Calculated properties

With GGA-PBE, we obtain for GaCuSSe [P3m1] (-0.5% biaxial strain in the (11-20) plane) an a-axis lattice constant of 3.928 Å, a cell length c of 6.380 Å, a volumetric mass density of 4.734 g/cc, an average nearest-neighbour interatomic distance of 2.350 Å, a shortest Ga–neighbor distance in the first coordination shell of 2.381 Å and a distance from Ga to its farthest first-shell neighbor of 2.473 Å.
Calculations on TiTaSi4 [Amm2] with GGA-PBEsol yield an atomic volume of 14.3 A^3/atom.
With PBE+D3(BJ), we obtain for AlGaO3 [Cm] a CBM effective mass of 0.32 m₀.
Calculations on NbTi3O8 [C2/m] with revTPSS yield a largest on-site spin moment of 0.214 μB.
Calculations on TiScN2 [P-3m1] with GGA-PBEsol yield a volumetric mass density of 4.955 g/cc, an average nearest-neighbour interatomic distance of 2.151 Å, an a-axis lattice constant of 3.059 Å and a cell length c of 14.99 Å.
Calculations on BaLiAs [P-6m2] with PBE0 yield a calculated energy band gap of 1.91 eV.
Calculations on Sn2HfSiO8 [P3m1] with SevenNet-0 (machine-learned potential) yield an atomic volume of 26.2 A^3/atom.
Calculations on Cu2ZrBi2 [P-3m1] with GGA-PBEsol yield an electronic density of states near the Fermi level (within about 0.2 eV) of 0.418 states/eV per atom.
With vdW-DF-C09, we obtain for Ge2SbAlTe5 [P3m1] (remark: doubtful: the gap is so narrow that the bands may be crossed or inverted) a calculated direct band gap of 0.486 eV.
With GFN1-xTB (tight binding), we obtain for a 2D sheet of W2S3Se (-1% biaxial strain in its plane) a calculated energy band gap of 2.31 eV.
With GGA-PBEsol, we obtain for SiGe5N8 [Pm] (+1.5% uniaxial strain along [001]) a CBM effective mass of 0.29 m₀.
Calculations on SnHfSr2O6 [P4/m] (at 8 GPa) with GGA-PBEsol yield an atomic volume of 12.8 A^3/atom.
Calculations on NiGe2 [Cmce] with LDA yield an atomic volume of 14.5 A^3/atom.
With MACE-MPA-0 (machine-learned potential), we obtain for EuLaO3 [P3m1] an elastic modulus C44 of 50.63 GPa, a ν_VRH of 0.342, an isotropic aggregate VP of 4.602 km s⁻¹, an aggregate shear-wave velocity VS of 2.258 km s⁻¹ and a Debye temperature ΘD from the average sound velocity of 300.1 K.
With LDA, we obtain for CaTiO3 [P4mm] (remark: doubtful: it relaxed to a cell whose proportions differ from the given one's by over 8%) an atomic volume of 11.3 A^3/atom. In experiments on CaTiO3 (Pnma), the volume is 11.18 Å³/atom (298 K, diffraction).
Calculations on brannerite-type CdV2O6 [C2/m] (+3% biaxial strain in the (010) plane, other dimensions held) with r²SCAN+rVV10 (remark: doubtful) yield a CBM effective mass of 1.77 m₀.